formula  space group  system  lab value  method  remark  result
NiZrS2  P2/m  -  -  r2SCAN+rVV10  -  formation energy -1.37 eV/atom
cubic perovskite AgZnF3  -  -  -  DFT (r2SCAN)  -  density 6.04 g/cm³; energy above competing phases 33 meV/atom; cohesive energy 3.39 eV/atom
VRe5B3  Fmm2  -  -  DFT (r2SCAN)  -  density 16.57 g/cm³; energy above competing phases 40 meV/atom; cohesive energy 7.13 eV/atom; states at Fermi level 0.46 per eV per atom
PbMn2O4  Ama2  -  -  DFT (r2SCAN)  -  magnetic moment 0.00 μB/atom
Lu4B2O9  P21/c  -  -  DFT (r2SCAN)  -  formation energy -3.48 eV/atom
K2CdO2  Pbcn  -  -  hybrid DFT (HSE06)  -  computed least direct gap 2.84 eV
Cs2Co3Cl8  Cmmm  -  -  r2SCAN+U+rVV10  -  largest atomic moment 2.65 μB; magnetisation 0.00 T; lead of parallel spins over the best other order -64 meV per magnetic atom
Tl3PbCl5  P41  -  volume = 29.56 Å³/atom (diffraction)  r2SCAN+rVV10  -  volume 28.5 Å³/atom
LaAuSn  P-62m  -  -  DFT (r2SCAN)  -  density 9.70 g/cm³; cohesive energy 4.37 eV/atom; states at Fermi level 0.506 per eV per atom
CsYb2Br5  I4/mcm  gap: own, wavelength: 589, thickness: 500  -  r2SCAN+rVV10 with independent particles and r2SCAN+rVV10's gap, at long wavelengths  -  long-wave refractive index by independent particles 2.05; long-wave birefringence by independent particles 0.102
Mg3Ir3Ga2  R3m  -  -  DFT (r2SCAN)  -  volume 14.8 Å³/atom
AlCrCl6  R3  -  -  r2SCAN+U  the magnetic order is undecided  largest atomic moment 2.74 μB; magnetisation 0.19 T; lead of parallel spins over the best other order 0.0 meV per magnetic atom
FeMoO4  F-43m  -  -  DFT-PBE  -  largest atomic moment 3.19 μB; magnetisation 0.30 T; size of the spin polarisation at Fermi level 100 %; lead of parallel spins over the best other order 39 meV per magnetic atom
Fr2CsTe2  Pnma  -  -  r2SCAN+rVV10  -  density 5.55 g/cm³; energy above competing phases 35 meV/atom; states at Fermi level 0.00 per eV per atom
Na2SO4  Cmcm  -  volume = 12.57 Å³/atom (diffraction)  hybrid DFT (HSE06)  -  volume 12.6 Å³/atom
BiCl3  P21/c  -  -  r2SCAN+D4  -  computed band gap 3.44 eV
NaNi3O6  Cm  -  -  DFT (r2SCAN)  the magnetic order is undecided  largest atomic moment 0.45 μB; magnetisation 0.10 T; size of the spin polarisation at Fermi level 100 %; lead of parallel spins over the best other order 1 meV per magnetic atom
LiRuF4  Cmmm  -  -  r2SCAN+rVV10  -  largest atomic moment 0.62 μB; magnetisation 0.00 T; lead of parallel spins over the best other order -9 meV per magnetic atom
ThNi2Pt3  P6/mmm  -  -  DFT (r2SCAN)  -  magnetic moment 0.15 μB/atom
BaSrTe2  P63/mmc  -  -  DFT-PBE  -  magnetic moment 0.00 μB/atom
Ta3Ni2SiB  Fd-3m  without spin polarization  -  DFT (r2SCAN)  -  volume 13.2 Å³/atom
MgGaOBr2F  P-1  -  -  r2SCAN+rVV10  -  magnetic moment 0.00 μB/atom
Cs(PF6)Ne2  Fm-3m  -  -  r2SCAN0  -  computed band gap 10.98 eV
GdInF6  P21/m  -  -  DFT (r2SCAN)  -  density 6.64 g/cm³; energy above competing phases 23 meV/atom; cohesive energy 5.05 eV/atom
MnB4  Immm  double counting: fixed, kelvin: 600  -  PBEsol+DMFT at 600 K with a fixed double counting  -  magnetic ions' share of the states at the poorer edge of the gap by DMFT, taken as 0 if there is no gap or a wide band sets it 0.0 %; mean lasting moment of the Mn atoms by DMFT 0.5 μB
CsLaS2  R-3m  -  -  r2SCAN+rVV10  -  magnetic moment 0.00 μB/atom
Li3Hf4As5  P-3m1  -  -  DFT (r2SCAN)  -  shear modulus 63 GPa; Young's modulus 155 GPa
COSCl2  P21/c  -  volume = 22.16 Å³/atom (130 K, diffraction)  r2SCAN+D4  -  volume 21.5 Å³/atom
LiAcTeF2  R3m  -  -  DD-RSH-CAM with spin-orbit coupling  -  computed excess of the least direct gap over the band gap by DD-RSH-CAM 0.05 eV
Ac3O4(N3)  R-3m  -  -  r2SCANh  -  magnetic moment 0.00 μB/atom
Li2CoInO4  P2/c  -  -  r2SCAN+U  -  magnetic moment 0.00 μB/atom
Lu2AgH2  I4/mmm  -  -  r2SCAN+D3  -  density 10.36 g/cm³; energy above competing phases 3 meV/atom; states at Fermi level 0.40 per eV per atom